Calculated properties

Task: estimate the MACE-MPA-0 (machine-learned potential) result for Cd-site Ga (site 4 of 4) in Cd4HgSeTe4 (P1, no. 1) (1/12 substitution).
Answer: substitution energy 0.60 eV

Task: estimate the DFT (r2SCAN) result for a neutral vacant Bi site (site 1 of 3) in Ba2YAg3Bi4 (P-4m2, no. 115) (30 atoms/cell).
Answer: N(E) within ~0.4 eV of EF 0.418 states/eV per atom

Task: estimate the DFT (r2SCAN) result for a neutral vacant Si site (next to 1 Mo, 2 Ru and 6 Zr) in Zr3MoRu2Si3 (Cm, no. 8) (pure-element reservoirs, 27-atom supercell).
Answer: ΔEf 4.04 eV

Task: estimate the DFT (LDA) result for Cd substituting for In (4-fold site) in MgZnIn4O8 (R3m) (25% Cd).
Answer: total spin moment per cell 0.991 Bohr magnetons and maximum spin magnetic moment on a single atom 0.136 Bohr magnetons

Task: estimate the r2SCAN+rVV10 result for the (1 1 0) facet of MnAu2Zn (Fm-3m, no. 225) (slab thickness = 6.6 Å).
Answer: magnetic moment per atom 1.13 Bohr magnetons per atom

Task: estimate the HISS+SOC result for Cs2PbCl2Br2 (I4/mmm, no. 139).
Answer: effective mass of electrons 0.32 mₑ

Task: estimate the DFT (r2SCAN) result for NbNO (I4_1md, no. 109).
Answer: theoretical bandgap 1.44 eV
Experiment gives NbNO (P21/c) a band gap of 2.1 eV (film).

Task: estimate the HISS+SOC result for the (001) surface of PbTe2 (Pnnm) (11.8 Å film) (remark: doubtful: it includes the strain energy of another functional's geometry).
Answer: surface formation energy 0.20 J/m2

Q: What does HISS give for a (100) slab of BaGa3Al (approximately 11 Å thick, with Sn on the outermost Al sites)?
A: The work function Φ is 3.76 eV.

Q: What does hybrid DFT (HSE06) give for Ga-site Zn (site 3 of 5) in Ga7BAs4Sb4 (Amm2, no. 38) (1/14 substitution)?
A: The theoretical largest Eg near the Fermi energy is 0.632 eV and the theoretical E_gap (HOMO-LUMO) is 0.000 eV.

Q: What does EV93 give for the (0 1 0) facet of AuGaS2 (Cc, no. 9) (slab thickness = 16.8 Å)?
A: The ionization energy is 5.44 eV.

Q: What does DFT-PBEsol give for a neutral Zn-on-Ge antisite (site 1 of 2) in Zn3In2Ge3N8 (Cmm2, no. 35) (pure-element reservoirs, 32-atom supercell)?
A: The ΔEf is 0.15 eV.

Q: What does PET-MAD-S 1.6 (machine-learned potential) give for Au5Zn4Al (P4/mmm, no. 123) (remark: doubtful: it relaxed to a cell whose proportions differ from the given one's by over 8%)?
A: The lowest ω_opt(Γ) (< 0 if imaginary) is 29.30 cm-1.

Q: What does DFT (r2SCAN) give for the (1 0 0) facet of Ru2Co3 (C2/m, no. 12) (slab thickness = 7.2 Å)?
A: The mean distance to the closest neighbouring atom is 2.479 angstrom, the distance between the top and bottom atomic planes of the slab is 6.296 angstrom and the minimum interatomic distance is 2.470 angstrom.

Task: estimate the DFT (r2SCAN) result for the (1 0 0) facet of Tl2ZnSnSe4 (I-42m, no. 121) (slab thickness = 8.0 Å).
Answer: ionization energy 6.09 eV

Task: estimate the DFT (r2SCAN) result for the (001) surface of CsClF2 (Pnnm) (9.7 Å film).
Answer: surface formation energy 0.16 J/m2

Task: estimate the GAM result for Au2AgZn4 (R-3m).
Answer: N(E) within ~0.2 eV of EF 0.307 states/eV per atom

Q: What does hybrid DFT (HSE06) give for As-site Sb (site 4 of 7) in In8PAs7 (Cm, no. 8) (1/21 substitution) (remark: doubtful: it includes the strain energy of another functional's geometry)?
A: The substitution energy is 0.45 eV.

Q: What does vdW-DF-C09 give for Ag substituting for Sn in NiAs-type SnCu (P63/mmc) (1 in 16)?
A: The N(E) within ~0.4 eV of EF is 0.323 states/eV per atom.

Q: What does SCAN+rVV10 give for K4InBr2Cl3 (C2/m, no. 12) (remark: doubtful: it includes the strain energy of another functional's geometry)?
A: The ΔEf is -1.93 eV/atom.

Q: What does r2SCAN+rVV10 give for Ti-site Hf in TiNb6Ga (Amm2, no. 38) (1/4 substitution)?
A: The substitution energy is 0.16 eV.

Q: What does DFT (r2SCAN) give for a neutral Sb vacancy (site 6 of 6) in InAl5Sb6 (Pm) (48-atom cell)?
A: The average outward displacement of the defect's nearest neighbors is -0.223 angstrom and the maximum host-atom displacement Δr_max is 0.937 angstrom.

Task: estimate the HSE12s result for Pt7Cu5 (P4mm, no. 99).
Answer: N(E) within ~0.4 eV of EF 0.538 states/eV per atom

Task: estimate the PET-OMat-S (machine-learned potential) result for a neutral Mg-on-In antisite in Mg2Ni3In (P6_3/mmc, no. 194) (pure-element reservoirs, 36-atom supercell).
Answer: ΔEf 0.18 eV